Computed values

Ca(HSO<sub>4</sub>)<sub>2</sub> [P-1] by r2SCAN+rVV10 → density 2.40 g/cm³, energy above competing phases 25 meV/atom, cohesive energy 4.53 eV/atom
Ti<sub>2</sub>Co<sub>3</sub>Ga [P-3m1] by DFT (r2SCAN) → magnetic moment 0.33 μB/atom
Ti<sub>6</sub>TaPd<sub>9</sub> [Fmmm], H in an interstitial position by DFT (r2SCAN) → binding energy of one added H atom 0.56 eV, volume that one added H atom takes up 0.6 Å³, change of the cell's net moment with one H atom added 0.00 μB
CsPtGa2 [R-3m], (0001) surface by r2SCAN+rVV10 → work function 1.72 eV
MgCd<sub>2</sub>ZnS<sub>4</sub> [I-42m] by DFT (r2SCAN) → formation energy -1.05 eV/atom
Pt4Cu3Sb [I4/mmm], (001) surface, slab: large by DFT (r2SCAN) → adsorption energy of H2O by r2SCAN -0.63 eV, adsorption energy of NH3 by r2SCAN -0.94 eV, adsorption energy of H2O less that of NH3 by r2SCAN 0.31 eV
(21-30)-oriented Zr<sub>5</sub>Al<sub>3</sub>C surface [P6<sub>3</sub>/mcm] by DFT (r2SCAN) → work function 4.44 eV
VFeBi [F-43m] by DFT (r2SCAN) → density 9.12 g/cm³, energy above competing phases 314 meV/atom, cohesive energy 3.63 eV/atom, states at Fermi level 0.60 per eV per atom
(100)-oriented KPdNb<sub>7</sub>O<sub>19</sub> surface [Pc] by DFT (r2SCAN) (remark: may be polar) → surface energy 0.94 J/m2
Pr<sub>2</sub>Co<sub>2</sub>Al [C2/c] by DFT (r2SCAN) → volume 20.7 Å³/atom [experimental value: volume = 20.27 Å³/atom (diffraction)]
Na<sub>3</sub>VSe<sub>4</sub> [P-42<sub>1</sub>c] by hybrid DFT (HSE06) → calculated least direct gap 1.47 eV
K<sub>3</sub>H(CO<sub>3</sub>) [R-3c], (10-14) face by r2SCAN+rVV10 → surface energy 0.33 J/m2
(10-14)-oriented SrHf(BO<sub>3</sub>)<sub>2</sub> surface [R-3c] by HSE06, as a correction to r2SCAN+rVV10 → ionisation energy by HSE06 8.64 eV, electron affinity by HSE06 1.46 eV
(001)-oriented titanium dioxide surface [P-1] by DFT (r2SCAN) → surface energy 0.69 J/m2 [experimental value: TiO2 (rutile, P42/mnm): mean surface energy = 2.2 J/m² (surface enthalpy)]
monoclinic lanthanum tantalate by DD-r2SCANH with spin-orbit coupling → excess of the least direct gap over the band gap by DD-r2SCANH 0.09 eV
silicon monoselenide [Cmcm] by HSE06 with spin-orbit coupling → excess of the least direct gap over the band gap by HSE06 with spin-orbit coupling 0.07 eV, narrowing of HSE06's band gap by spin-orbit coupling 0.01 eV
K<sub>8</sub>FeSb<sub>7</sub>S<sub>16</sub> [C2] by r2SCAN+rVV10 → formation energy -0.86 eV/atom
CsTlMgSnO4 [P21] by hybrid DFT (HSE06) → calculated band gap 4.29 eV
Cs<sub>2</sub>PdAu<sub>2</sub> [Immm] by r2SCAN+rVV10 → density 8.65 g/cm³, energy above competing phases 58 meV/atom, cohesive energy 2.93 eV/atom, states at Fermi level 0.33 per eV per atom
RhBi [Cmcm] by DFT-PBEsol → density 13.18 g/cm³, energy above competing phases 80 meV/atom, states at Fermi level 0.70 per eV per atom [experimental value: RhBi (P63/mmc): density = 12.5 g/cm³ (X-ray)]
CsCuSe<sub>2</sub> [Cmcm] by r2SCAN+rVV10 → magnetic moment 0.00 μB/atom
CaY<sub>3</sub>CuAu<sub>3</sub>GaSi<sub>3</sub> [P6<sub>3</sub>/mmc] by DFT (r2SCAN) → bulk modulus 88 GPa
ScAu2 [I4/mmm] by DFT (r2SCAN) → phonon-limited resistivity at 300 K along the best direction in r2SCAN 9.53 μΩ cm, ratio of the highest to the lowest resistivity by direction in r2SCAN 1.18, phonon-limited resistivity at 77 K by Ziman's formula in r2SCAN 1.88 μΩ cm, rise of the phonon-limited resistivity with temperature at 300 K in r2SCAN 0.354 % per K, Drude lifetime of the electrons at 300 K in r2SCAN 22.8 fs, plasma energy in r2SCAN 4.62 eV
Ac<sub>3</sub>AlN [Pm-3m] by DFT (r2SCAN) → volume 30.1 Å³/atom